First-principles data

When rocksalt ScS (space group Fm-3m) (+2.4% axial strain in the [110] direction) is calculated with TPSS, the DOS near EF (about ±0.2 eV) is 0.519 states/eV per atom and the average vF is 7.282 10⁵ m/s.

We ran DFT (r2SCAN) on ScAl₂N₃ (space group Imm2) (remark: without LO-TO splitting) and found that its top zone-centre optical mode is 693 cm^-1.

When SnPt₃S₄Se₂Te₂ (space group P1) is calculated with HSE06+D3(BJ), the mean atomic volume is 20.2 A^3/atom.

We ran OFR2 on Sc₂Zn₃Ge (space group R-3m) and found that its heat of formation is -0.43 eV/atom.

We ran DFT (r2SCAN) on Hf₄Nb₄AlIn (space group Cmmm) and found that its theoretical density is 10.34 g/cm³, its mean NN distance is 2.914 angstrom, its a is 4.832 angstrom, its lattice parameter b is 16.88 angstrom, its cell length c is 4.832 angstrom and its mean distance d_avg of the 8 nearest atoms from the Al site is 2.997 angstrom.

When Ag₂ZnTiS₄ (space group I-4) is calculated with ωB97X, the computed energy band gap is 6.80 eV.

When IrCoCuAl (space group F-43m) is calculated with DFT (r2SCAN), the mean atomic volume is 12.6 A^3/atom.

When BaSr2CaO4 (space group Cmmm) (-1.6% biaxial strain in the (001) plane) is calculated with rigid-ion Morse (force field), the E_strained − E_unstrained is 4.048 meV/atom and the direction-averaged in-plane stress σip (positive for tension) is -2.444 GPa.

We ran hybrid DFT (HSE06) on SrMgGaAl₂ (space group Imm2) and found that its computed energy band gap is 0.00 eV.

When MgCdTe₂ (space group Cm) is calculated with r2SCAN+D3(BJ) (remark: doubtful: it includes the strain energy of another functional's geometry), the heat of formation is -0.78 eV/atom.

We ran PET-OMAD-S (machine-learned potential) on RbN3 (space group R-3m) and found that its heat of formation is -0.24 eV/atom. Experimentally, RbN3 (I4/mcm) has a formation enthalpy of -0.29 kJ/mol.

We ran hybrid DFT (HSE06) on AlGaTe₃ (space group Cc) (+1% (100) biaxial strain) (remark: without LO-TO splitting) and found that its top zone-centre optical mode is 340 cm^-1.

When ScBiO₃ (space group Cc) (+1.5% (001) biaxial strain) is calculated with DFT (PBEsol), the mean atomic volume is 13.8 A^3/atom. Experimentally, unstrained ScBiO3 (C2) has a volume of 13.73 Å³/atom (diffraction).

We ran DFT (PBEsol) on Sn₄GeS₅ (space group R-3m) and found that its heat of formation is -0.43 eV/atom.

When SrZn2F6 (space group C2/m) (+2.4% biaxial strain in the (001) plane) is calculated with DFT (r2SCAN), the mean atomic volume is 15.0 A^3/atom.

When HRhSe2 (space group Pmn21) is calculated with rVV10, the B0 is 37 GPa.

When Zr₂CO (space group R3m) (lattice parameters set to Ti₂CO values) is calculated with OFR2, the DOS near EF (about ±0.2 eV) is 0.149 states/eV per atom.

When SrMg₅Sb₄ (space group P-3m1) is calculated with hybrid DFT (HSE06), the computed energy band gap is 0.85 eV.

We ran PET-OMAD-S (machine-learned potential) on Hf₄Ge₃C (space group Pm-3m) and found that its mean atomic volume is 17.6 A^3/atom.

We ran DFT (PBEsol) on Cs₃OI (space group Pm-3m) and found that its electron effective mass m* is 0.30 m₀.

When AlNbO₄ (space group P2₁/c) is calculated with DFT (PBEsol), the B0 is 217 GPa.

We ran DFT (r2SCAN) on Sc₂GaN₃ (space group C2/m) and found that its a is 10.36 angstrom, its lattice parameter b is 3.131 angstrom, its cell length c is 8.830 angstrom, its theoretical density is 5.186 g/cm³, its mean NN distance is 2.163 angstrom and its cell angle beta (conventional cell) is 115.6 degrees.

When HP-Bi₂O₃ is calculated with r2SCAN+D4, the relative permittivity εr (electronic contribution, averaged over directions) is 6.383, the zero-frequency electronic refractive index (directional average) is 2.526 and the extraordinary minus ordinary refractive index is 0.038. In experiments on Bi2O3 (monoclinic, P21/c), the refractive index is 2.45 (at 589 nm, only one index listed).

When H4GeNCl3 (space group R3) is calculated with vdW-DF2 (remark: without LO-TO splitting), the top zone-centre optical mode is 3290 cm^-1.

When Mo2AlSb3 (space group P-4m2) (on the lattice of Nb2AlSb3) is calculated with DFT (r2SCAN), the mean NN distance is 2.819 angstrom and the mean distance d_avg of the 9 nearest atoms from the Mo site is 2.901 angstrom.

When Sc₃Ru₂In₃ (space group P-62m) is calculated with hybrid DFT (HSE06), the heat of formation is -0.52 eV/atom.

When YCu₂Sn (space group Fm-3m) is calculated with PET-OMAD-S (machine-learned potential), the Hill-averaged shear modulus GH is 33.39 GPa, the E_VRH is 89.42 GPa, the elastic modulus C11 is 126.0 GPa, the elastic modulus C12 is 75.88 GPa, the elastic modulus C44 is 40.45 GPa and the Poisson's ratio from the Hill-averaged bulk and shear moduli is 0.339.

We ran optB88-vdW on YTeI (space group Pmmn) and found that its mean atomic volume is 38.2 A^3/atom.

When Mo₂W₇ (space group P-3m1) (lattice parameters set to Ti₂W₇ values) is calculated with DFT (r2SCAN), the phonon-limited basal-plane resistivity at room temperature is 6.133 uOhm cm, the 300 K lattice-scattering resistivity along c is 5.702 uOhm cm, the EPC constant λ is 0.287 and the mean free path le of conduction electrons at room temperature is 16.20 nm.

When Cs₂Cd₂SSe₂ (space group C2/m) (-1% (100) biaxial strain) is calculated with evGW@r2SCAN, the computed smallest valence-to-conduction band gap at the same k-point is 3.029 eV.

We ran DD-RSH-CAM on Al₂GeSe (space group I-42d) (+3% biaxial strain parallel to (001), zero out-of-plane strain) and found that its computed energy band gap is 1.85 eV.

We ran DFT (r2SCAN) on LaY₂ZrO (space group P4/mmm) and found that its ρλ figure of merit for c-axis transport is 10.35 10⁻¹⁶ Ω m².